At the HSE06 level, Sr5N2Se2 in C2/m (+1.5% biaxial strain in the (001) plane) shows an electron effective mass of 0.27 m₀.
At the MACE-MPA-0 (machine-learned potential) level, CuZn2Ge in P63/mmc shows a volume per atom of 15.6 Å³/atom.
According to HSE06, Zr2TiPd2Ni2As4 in Pm (under biaxial strain of +1.5% in the (001) plane) has a calculated band-gap energy of 0.00 eV.
At the r²SCAN level, NiIrCu6 in P4/mmm (under biaxial strain of +1% in the (001) plane) shows a volume per atom of 11.8 Å³/atom.
At the rev-vdW-DF2 level, Ce2GeCl2 in P-3m1 (2 GPa) shows a near-Fermi-level density of states (DOS, window half-width ≈ 0.2 eV) of 2.664 states/eV per atom, a spin polarization near EF of 88.86 % and a max. atomic spin moment ms of 0.822 μ_B.
At the DD-RSH-CAM level, α-GeSe in Pnma (under uniaxial strain of +1.5% in the [010] direction, other dimensions fixed) shows a calculated band-gap energy of 1.47 eV. Measurements on unstrained GeSe (Pnma) find a band gap of 1.0 eV (single crystal, optical absorption).
At the SOGGA level, Mn3Fe2Co3 in Pmm2 (remark: doubtful) shows a near-Fermi-level density of states (DOS, window half-width ≈ 0.4 eV) of 1.206 states/eV per atom and a max. atomic spin moment ms of 1.742 μ_B.
At the TM level, ZrAu2Al in Fm-3m shows a volume per atom of 17.8 Å³/atom.